Simulation summary

formula, space group, system, functional, remark, result, measured
Hf4Ge3Sn, Cmm2, -, DFT-PBEsol, doubtful: it relaxed to a cell whose proportions differ from the given one's by over 8%, spectral reflectance at 589 nm 54.15 %; n(589 nm) 3.922; imaginary part of the refractive index at 589 nm 3.161; n(193 nm) 1.443; imaginary part of the refractive index at 193 nm 2.726, -
BiLaPb2O6, C2/m, on the lattice of Ba2LaBiO6, r2SCANh, -, calculated min. direct gap 2.528 eV, -
VMnNaF6, P312, -, DFT-PBEsol, -, mean atomic volume 13.4 A^3/atom, -
HfGaAlMgO6, R3, -, r2SCAN+rVV10, -, mean atomic volume 10.0 A^3/atom, -
Pd5ScAs, P4/mmm, -, MACE-MPA-0 (machine-learned potential), -, elastic stiffness c44 57.76 GPa; Poisson's ratio (Hill) 0.327; polycrystalline longitudinal sound velocity 4.722 km s⁻¹; transverse wave speed cT in a polycrystalline solid 2.395 km s⁻¹; Debye temperature derived from elastic moduli 314.3 K, -
ErSeBr, Pmmn, on the lattice of ErSeI, r2SCAN+D3(BJ), -, largest atomic spin magnetic moment 2.947 μB, -
Cd2NiC10N4O8H14Cl4, P-1, -, DFT-PBEsol, -, bulk modulus B0 21 GPa, -
SnIn2Cu2Sb, R3m, -, TM, doubtful, density of states N(E) averaged over approximately EF ± 0.2 eV 0.322 states/eV per atom, -
ZrHf3C2, C2/m, -, AM05, doubtful: it includes the strain energy of another functional's geometry, formation energy from the elements -0.70 eV atom⁻¹, -
ZnAg2GeSe3Te, Amm2, -, WC, doubtful: it includes the strain energy of another functional's geometry, formation energy from the elements -0.12 eV atom⁻¹, -
NbC (niobium monocarbide), P-6m2, -, DFT-PBEsol, -, density of states N(E) averaged over approximately EF ± 0.2 eV 0.813 states/eV per atom; average electron speed at the Fermi level 3.684 10⁵ m/s, -
SiSn, P63mc, -, DFT-PBEsol, -, median ħω of optical transitions 2.998 eV; energy per atom referenced to the P3m1 structure 0.89 meV atom⁻¹, -
CoIrAl2Cu2, C2/m, -, DFT (LDA), -, calculated energy band gap 0.00 eV, -
Ag4Y3LaO4, I4mm, +2% biaxial strain in the (100) plane, DFT-r2SCAN, -, calculated energy band gap 0.00 eV, -
Zr2PbBaO6, Pmm2, -, TPSS, doubtful: it includes the strain energy of another functional's geometry, formation energy from the elements -2.96 eV atom⁻¹, -
Sc3S, Cmcm, +3% uniaxial strain along [010], r2SCAN-L, -, calculated energy band gap 0.00 eV, -
C6H8N3S5Re, P-1, -, rVV10, -, lowest optical-branch frequency at the BZ center (negative for an imaginary mode) 31.14 1/cm, -
Ga3CuLa, I4mm, -, MACE-MPA-0 (machine-learned potential), -, mean atomic volume 19.6 A^3/atom, "volume = 19.17 Å³/atom (293 K, diffraction)"
Ga2K2S3Se, R3m, -, rev-vdW-DF2, -, formation energy from the elements -0.62 eV atom⁻¹, -
δ-TiH2, Fm-3m, +1% uniaxial strain along [110], DFT-PBEsol, -, lowest optical-branch frequency at the BZ center (negative for an imaginary mode) 1128 1/cm, -
AlTaHf, P63/mmc, on the lattice of TiTaAl, DFT-PBEsol, -, density of states N(E) averaged over approximately EF ± 0.2 eV 0.368 states/eV per atom; polycrystalline shear modulus in the Voigt-Reuss-Hill approximation 102.4 GPa; isotropic Young's modulus in the Voigt–Reuss–Hill (VRH) scheme 265.5 GPa; elastic stiffness c11 373.5 GPa; elastic stiffness c12 180.6 GPa; elastic stiffness c13 99.02 GPa, -
Ga2BaSe2Te2, Cccm, -, DFT-HSE06, without LO-TO splitting, ω_max(Γ) 267 1/cm, -
Cu6Ca2P5, I4/mmm, -0.8% biaxial strain in the (001) plane, DFT-r2SCAN, -, calculated energy band gap 0.00 eV, "unstrained Cu6Ca2P5 (I4/mmm): band gap = 0 eV (a metal, no gap)"
W2Hf2N3, Imm2, -1% biaxial strain in the (010) plane, MACE-MPA-0 (machine-learned potential), -, E(ε) − E(0) 3.894 meV atom⁻¹; average in-plane stress (σxx + σyy)/2 (tensile > 0) -5.272 GPa, -
ScSnH5, Immm, -, PET-MAD-S 1.6 (machine-learned potential), -, formation energy from the elements 0.14 eV atom⁻¹, -
Hf2N2Se, P63/mmc, -, SevenNet-l3i5 (machine-learned potential), -, elastic stiffness c44 55.36 GPa; Poisson's ratio (Hill) 0.333; polycrystalline longitudinal sound velocity 4.720 km s⁻¹; transverse wave speed cT in a polycrystalline solid 2.364 km s⁻¹; Debye temperature derived from elastic moduli 319.8 K, -
LiH4PCO3, P21/c, +2.4% uniaxial strain along [010], r2SCANh, -, calculated min. direct gap 7.503 eV, -
Zn5Au, P4/mmm, -, DFT-r2SCAN, -, spectral reflectance at 589 nm 86.47 %; n(589 nm) 1.253; imaginary part of the refractive index at 589 nm 5.654; n(193 nm) 0.480; imaginary part of the refractive index at 193 nm 1.826, -
LuYSrF8, C2, -, DFT-HSE06, -, calculated energy band gap 9.36 eV, -
SnAl2O5, Pnnm, -, DD-PBE0, -, calculated min. direct gap 5.711 eV, -
C4H5N3O2, P1, at 4 GPa, rVV10, doubtful: it relaxed to a cell whose proportions differ from the given one's by over 8%, electron effective mass m* 2.37 m₀, -
GaCd2AgSe4, Cm, -, AM05, -, mean atomic volume 26.6 A^3/atom, -